{"formula": "khatyrkite (Al2Cu)", "xc": "PET-OMAD-S (machine-learned potential)", "volume per atom [Å^3/atom]": 14.5, "measured": "volume = 14.96 Å³/atom (diffraction)"}
{"formula": "SrAlGeH", "sg": "P3m1", "case": "-1% biaxial strain in the (0001) plane", "xc": "SevenNet-0 (machine-learned potential)", "volume per atom [Å^3/atom]": 19.7}
{"formula": "zinc-blende gallium arsenide", "xc": "DFT-PBE", "volume per atom [Å^3/atom]": 23.7, "measured": "volume = 22.59 Å³/atom (diffraction)"}
{"formula": "TaMo2", "sg": "I4/mmm", "xc": "DFT (r2SCAN)", "volume per atom [Å^3/atom]": 16.3}
{"formula": "Al3SbAs2", "sg": "I-4m2", "xc": "DFT-PBEsol", "volume per atom [Å^3/atom]": 24.9}
{"formula": "rhombohedral aluminum carbide", "sg": "R-3m", "xc": "DFT-PBE", "volume per atom [Å^3/atom]": 11.7, "measured": "volume = 11.42 Å³/atom (diffraction)"}
{"formula": "CaPt5", "sg": "P6/mmm", "xc": "DFT-PBE", "volume per atom [Å^3/atom]": 18.5}
{"formula": "InGaAl2N4", "sg": "I-4", "xc": "DFT-PBEsol", "volume per atom [Å^3/atom]": 11.8}
{"formula": "carbon (C)", "sg": "R-3m", "case": "at 1 gigapascals", "xc": "GFN1-xTB (tight binding)", "volume per atom [Å^3/atom]": 8.4, "measured": "C (Fd-3m) at ambient pressure: volume = 5.67 Å³/atom (diffraction)"}
{"formula": "ScInN2", "sg": "P4/mmm", "xc": "DFT-PBE", "volume per atom [Å^3/atom]": 12.3}
{"formula": "Sc3AlN4", "sg": "Imm2", "xc": "DFT-PBEsol", "volume per atom [Å^3/atom]": 12.3}
{"formula": "cubic potassium tantalate", "case": "at 6 gigapascals", "xc": "DFT-PBEsol", "volume per atom [Å^3/atom]": 12.4, "measured": "KTaO3 (Pm-3m) at ambient pressure: volume = 12.69 Å³/atom (298 K, diffraction)"}